{"formula": "intermetallic NaHg", "case": "(001)-oriented film, around 8 Å in thickness", "xc": "DFT (LDA)", "WF [eV]": 3.2}
{"formula": "intermetallic Fe3Ni(010) slab", "sg": "Cmmm, #65", "case": "t_film = 3.9 Å", "xc": "optB86b-vdW", "WF [eV]": 5.0}
{"formula": "GeSSe", "case": "neutral Se vacancy (V_Se) in a sheet, 36 atoms/cell", "xc": "DFT (r2SCAN)", "remark": "doubtful", "WF [eV]": 5.1}
{"formula": "tantalum molybdenum sulfide (TaMoS4)", "sg": "Cm, #8", "case": "two-dimensional (2D) nanosheet, 1 ML", "xc": "PBE+D3(BJ)", "WF [eV]": 5.9}
{"formula": "IrSi2", "case": "(111) film, about 10 Å thick, with Al for the outermost Si", "xc": "BLYP", "remark": "doubtful", "WF [eV]": 3.5}
{"formula": "PtGe2 (platinum digermanide)", "sg": "Pnnm, #58", "case": "(010) slab, t_film = 6.2 Å", "xc": "optB88-vdW", "WF [eV]": 4.7}
{"formula": "fcc palladium(001) slab", "case": "t_film = 9.7 Å", "expt.": "Pd (fcc, Fm-3m): work function 5.12 eV", "xc": "DFT-PBE", "WF [eV]": 4.9}
{"formula": "intermetallic Ti4AgCu(110) slab", "sg": "P4/mmm, #123", "case": "t_film = 6.2 Å", "xc": "DFT (r2SCAN)", "WF [eV]": 4.0}
{"formula": "titanium palladium germanide (TiPdGe)", "sg": "P-62m, #189", "case": "(10-10) slab, t_film = 3.8 Å", "xc": "DFT-PBEsol", "WF [eV]": 4.7}
{"formula": "B20 CoGe", "sg": "P213", "case": "(001) surface, 9.3 Å film", "xc": "WC", "WF [eV]": 4.6}
{"formula": "hcp aluminum(10-10) slab", "case": "t_film = 9.8 Å", "expt.": "Al (fcc, Fm-3m): work function 4.08 eV", "xc": "DFT-PBEsol", "WF [eV]": 4.1}
{"formula": "ruthenium nickel germanide (RuNiGe2)", "sg": "P21, #4", "case": "(100) slab, t_film = 9.5 Å", "xc": "DFT-PBE", "WF [eV]": 4.4}
{"formula": "beta-zirconium monosilicide(010) slab", "sg": "Cmcm, #63", "case": "t_film = 10.0 Å", "xc": "WC", "WF [eV]": 3.3}
{"formula": "ThCr2Si2-type Ba122(101) slab", "case": "t_film = 3.7 Å", "expt.": "BaFe2As2 (122-type iron arsenide, I4/mmm): work function 1.8 eV ((001) face, photoemission spectroscopy)", "xc": "DFT-PBE", "remark": "doubtful", "WF [eV]": 4.2}
{"formula": "MoWGeSi3(010) slab", "sg": "Amm2, #38", "case": "t_film = 9.1 Å", "xc": "DFT-PBEsol", "WF [eV]": 4.4}
{"formula": "fluorite-type lutetium dihydride(110) slab", "sg": "Fm-3m, #225", "case": "t_film = 7.0 Å", "xc": "DFT-PBE", "WF [eV]": 1.9}
{"formula": "MoCrAs2I2", "case": "two-dimensional (2D) nanosheet", "xc": "optB88-vdW", "remark": "doubtful: the cells may differ in a second way, such as a distortion that only some of them made, so their differences needn't come from the stated change", "WF [eV]": 4.3}
{"formula": "NbSSe", "sg": "P63mc", "case": "sheet, 2 layers", "xc": "PW91", "remark": "doubtful", "WF [eV]": 5.9}
{"formula": "TiP (titanium phosphide)", "sg": "P63/mmc, #194", "case": "(11-20) slab, t_film = 8.6 Å", "xc": "DFT (LDA)", "WF [eV]": 4.5}
{"formula": "Ag (silver)", "case": "(001)-oriented film, around 8 Å in thickness", "xc": "DFT (LDA)", "WF [eV]": 4.4}
{"formula": "half-Heusler hafnium nickel tin(110) slab", "case": "t_film = 6.5 Å", "xc": "DFT-PBE", "WF [eV]": 4.3}
{"formula": "FeS", "case": "sheet", "xc": "DFT-PBE", "WF [eV]": 4.9}
{"formula": "BiSbTe3", "case": "neutral Sb vacancy in a sheet, 20-atom cell", "xc": "DFT (r2SCAN)", "remark": "doubtful", "WF [eV]": 4.5}
{"formula": "intermetallic CuZn(10-10) slab", "sg": "R-3m, #166", "case": "t_film = 6.0 Å", "xc": "DFT-PBE", "WF [eV]": 4.4}
{"formula": "FeB-type TiSi", "sg": "Pnma", "case": "(001) surface, 10.0 Å film", "xc": "DFT-PBE", "WF [eV]": 4.1}
{"formula": "cobalt nickel silicide (CoNi2Si6)", "sg": "Immm, #71", "case": "(100) slab, t_film = 7.6 Å", "xc": "DFT (r2SCAN)", "WF [eV]": 5.0}
{"formula": "ordered Sn0.5Ge0.5(0001) slab", "sg": "R-3m, #166", "case": "slab thickness 21.2 Å, H-passivated", "xc": "DFT-PBEsol", "WF [eV]": 4.4}
{"formula": "ZrTiSi4", "sg": "Amm2", "case": "(010) surface, 7.2 Å film", "xc": "DFT (r2SCAN)", "WF [eV]": 4.4}
{"formula": "Co2NiSi6", "sg": "Immm", "case": "(100) surface, 7.5 Å film", "xc": "DFT-PBE", "WF [eV]": 5.0}
{"formula": "intermetallic PtCu5(10-10) slab", "sg": "P-3m1, #164", "case": "t_film = 6.8 Å", "xc": "DFT-PBEsol", "WF [eV]": 4.8}
{"formula": "Al3N2As(11-20) slab", "sg": "P3m1, #156", "case": "t_film = 9.8 Å", "xc": "DFT-PBE", "WF [eV]": 3.7}
{"formula": "intermetallic RuNi", "case": "(110)-oriented film, slab thickness ca. 9 Å, Miller indices {100} in the underlying cubic lattice, Al substitution at the outermost Ru positions", "xc": "PW91", "WF [eV]": 4.2}